We ran DFT-r2SCAN on orthorhombic K7CuSc8Cl16F16 [Fmm2, No. 42] and found that its net magnetic moment is 0.00 μB/atom.
When rhombohedral Li2Er8H8S9 [R3m, No. 160] is calculated with DFT-HSE06 (remark: 4f levels left out), the theoretical least direct gap is 2.42 eV.
We ran HSE06, with the vacuum from r2SCAN+rVV10 on the (001) surface of BiNbO3Cl2 [C2/m] and found that its ionisation energy by HSE06 is 7.75 eV and its electron affinity by HSE06 at the most stable face is 5.62 eV.
We ran DFT-r2SCAN on B2 ruthenium monoaluminide and found that its volume is 13.2 Å³/atom. When it is measured, the volume is 13.39 Å³/atom (diffraction).
When orthorhombic KYZnTe3 [Cmcm, No. 63] is calculated with r2SCAN+rVV10, the formation energy is -1.27 eV/atom.
We ran r2SCAN+rVV10 on rhombohedral Cs3InI4 [R3m, No. 160] and found that its hole self-trapping energy is 0.78 eV and its depth of the self-trapped hole's level is 1.92 eV.
When wurtzite-derived Mg2PN3 is calculated with DFT-r2SCAN, the net magnetic moment is 0.00 μB/atom.
We ran r2SCAN+rVV10 on MoSi2-type Ti2Pd [I4/mmm] and found that its density is 7.09 g/cm³, its energy above competing phases is -41 meV/atom, its cohesive energy is 5.21 eV/atom and its states at Fermi level is 0.57 per eV per atom.
When 2D layered perovskite caesium antimony iodide is calculated with r2SCAN+rVV10, the density is 4.70 g/cm³, the energy above competing phases is -46 meV/atom and the cohesive energy is 2.53 eV/atom.
We ran HSE06+D3 on wurtzite-kesterite Cu2ZnGeO4 and found that its formation energy is -1.10 eV/atom.
When tetragonal Ir3Si [I4/mcm, No. 140] (compare: mixture) is calculated with RPBE, the volume in RPBE is 14.16 Å³ per atom and the formation energy in RPBE is -0.364 eV per atom. In the lab, it shows a formation enthalpy of -36.7 kcal/mol (298 K).
When LiSr4N2I3 [R-3m] is calculated with r2SCAN+rVV10, the density is 4.82 g/cm³, the energy above competing phases is 6 meV/atom and the cohesive energy is 3.68 eV/atom.
We ran r2SCAN+rVV10 on orthorhombic Nb3BS [Cmcm, No. 63] and found that its theoretical band gap is 0.00 eV.
We ran DFT-r2SCAN on orthorhombic Tm3Cu4Si4(0 1 7) surface [Immm, No. 71] (remark: on (017), nearest to Cu) and found that its energy of NH3's fragments side by side in r2SCAN is -2.32 eV.
When trigonal Gd2CuAuPb2(10-12) surface [P3m1, No. 156] is calculated with RPBE, the adsorption energy of C by RPBE is 2.65 eV.
We ran r2SCAN+rVV10 on the (0 1 0) facet of orthorhombic HgSO4 (mercury(II) sulfate) [Pmn21, No. 31] and found that its semilocal ionisation energy is 7.42 eV and its semilocal electron affinity is 5.33 eV.